| crystal | symmetry | functional | result | lab value |
|---|---|---|---|---|
| Ba3TeO6 | R-3 | DFT (r2SCAN) | density 6.18 g/cm³; energy above competing phases 17 meV/atom; cohesive energy 5.02 eV/atom | - |
| CaIn2Te4 | Cccm | r2SCAN+rVV10 | density-of-states mass of the electrons 0.40 mₑ; electron mass in the lightest direction 0.21 mₑ; electron mass in the heaviest direction 0.49 mₑ; electrons' distance to the next band at their edge 1.01 eV; density-of-states mass of the holes 0.89 mₑ; hole mass in the lightest direction 0.36 mₑ | - |
| YTiGe | P4/nmm | DFT (PBEsol) | volume 20.4 Å³ per atom | volume = 20.85 Å³/atom (diffraction) |
| Ca2Mg12Sn7 | P-6 | DFT (r2SCAN) | volume 24.9 Å³ per atom | - |